Simulation summary

With MACE-MPA-0 (machine-learned potential), we obtain for In2Ga2AlAs5 in R3m (ordered, space group R3m, 43% unlike pairs) an atomic volume of 26.0 Å^3/atom. In the lab, LaN (Fm-3m) shows a volume of 18.62 Å³/atom (diffraction). Calculations on rock-salt LaN with PET-MAD-S 1.6 (machine-learned potential) yield an atomic volume of 17.9 Å^3/atom. Calculations on Hf2Zr2C3N in R3m (under uniaxial strain of +1% in the [0001] direction) with PBEsol yield an atomic volume of 12.4 Å^3/atom. With GFN1-xTB (tight binding), we obtain for InGaP2 in P3m1 (ε_biax = +2.4% in the (0001) plane) an atomic volume of 25.0 Å^3/atom. When CsCl (Fm-3m) at ambient pressure is measured, the volume is 43.24 Å³/atom (diffraction). Calculations on rock-salt CsCl (at 4 GPa) with PBE yield an atomic volume of 36.9 Å^3/atom. Calculations on ZrSi5C5Sn in Cm with MACE-MPA-0 (machine-learned potential) yield an atomic volume of 13.1 Å^3/atom. Calculations on SnSi4Ge5 in I-4 with GFN1-xTB (tight binding) yield an atomic volume of 23.8 Å^3/atom. With PET-OMAD-S (machine-learned potential), we obtain for MgCd2 in Fd-3m an atomic volume of 21.6 Å^3/atom. When CuCl (P63mc) is measured, the volume is 21.25 Å³/atom (diffraction). With PET-OMat-S (machine-learned potential), we obtain for wurtzite CuCl in P63mc an atomic volume of 19.7 Å^3/atom. With WC, we obtain for Sc3TlC in Pm-3m an atomic volume of 18.3 Å^3/atom. When HfO2 (P21/c) is measured, the volume is 11.53 Å³/atom (diffraction). With rev-vdW-DF2, we obtain for ferroelectric orthorhombic HfO2 an atomic volume of 10.9 Å^3/atom. Calculations on Mg3ZnO4 in Cmmm (ε_biax = -1% in the (001) plane) with PBEsol yield an atomic volume of 9.3 Å^3/atom. Calculations on In2AlGaN4 in Cm (+0.5% biaxial strain in the (100) plane) with PBEsol yield an atomic volume of 13.2 Å^3/atom. Calculations on HfNb5N6 in C2/m (-1.2% uniaxial strain along [100]) with MACE-MPA-0 (machine-learned potential) yield an atomic volume of 11.2 Å^3/atom. With SevenNet-0 (machine-learned potential), we obtain for Fe14CoNi in Cmmm (ε_biax = +1% in the (001) plane) an atomic volume of 11.8 Å^3/atom. With PBE, we obtain for PtNiSi in F-43m an atomic volume of 14.7 Å^3/atom. As measured, Gd2O3 (Ia-3) has a volume of 15.70 Å³/atom (diffraction). With r2SCAN, we obtain for A-type Gd2O3 an atomic volume of 14.2 Å^3/atom. As measured, unstrained HgAs2O6 (P-31m) has a volume of 11.28 Å³/atom (293 K, diffraction). With PBE, we obtain for HgAs2O6 in P-31m (ε_biax = +0.75% in the (0001) plane) an atomic volume of 12.3 Å^3/atom. Calculations on HgZnTe2 in R3m (ε_biax = +1.2% in the (0001) plane) with Stillinger-Weber (force field) yield an atomic volume of 31.3 Å^3/atom. Calculations on GeSi2O6 in C2 (under uniaxial strain of -1.6% in the [001] direction) with MACE-MPA-0 (machine-learned potential) yield an atomic volume of 13.5 Å^3/atom. Calculations on Mg14SiBi in Amm2 with PET-OMAD-S (machine-learned potential) yield an atomic volume of 22.2 Å^3/atom. Experiment gives InN (P63mc) a volume of 15.39 Å³/atom (diffraction). With PBE, we obtain for wurtzite InN an atomic volume of 16.1 Å^3/atom. With PET-OMAD-S (machine-learned potential), we obtain for Mg3CdO4 in Pm-3m (-1% biaxial strain in the (110) plane) an atomic volume of 10.5 Å^3/atom. In the lab, Ba2SnS4 (Pna21) shows a volume of 29.54 Å³/atom (diffraction). Calculations on Ba2SnS4 in Ama2 with PET-MAD-S 1.6 (machine-learned potential) yield an atomic volume of 30.8 Å^3/atom. Calculations on AlNO4 in P63mc with PBE yield an atomic volume of 15.0 Å^3/atom. With SevenNet-l3i5 (machine-learned potential), we obtain for HfSnGe2O8 in I-4 (under uniaxial strain of +1.6% in the [001] direction) an atomic volume of 10.8 Å^3/atom. Experiment gives CuSc (Pm-3m) a volume of 17.26 Å³/atom (diffraction). Calculations on CsCl-type CuSc with PBE yield an atomic volume of 17.3 Å^3/atom. Calculations on CoAl2 in P-3m1 (at 4 GPa) with EAM (force field) (remark: doubtful: it relaxed to a cell whose proportions differ from the given one's by over 8%) yield an atomic volume of 14.0 Å^3/atom. In experiments on SiO2 (P6422), the volume is 13.23 Å³/atom (diffraction). With r2SCAN, we obtain for SiO2 in P6422 an atomic volume of 13.7 Å^3/atom. Calculations on Sc2In in P63/mmc with PET-MAD-S 1.6 (machine-learned potential) yield an atomic volume of 23.1 Å^3/atom. Calculations on Zn4SSeTe2 in P3m1 with r2SCAN yield an atomic volume of 24.8 Å^3/atom. With PBE, we obtain for GeSb2Se2Te2 in Pmm2 an atomic volume of 30.7 Å^3/atom.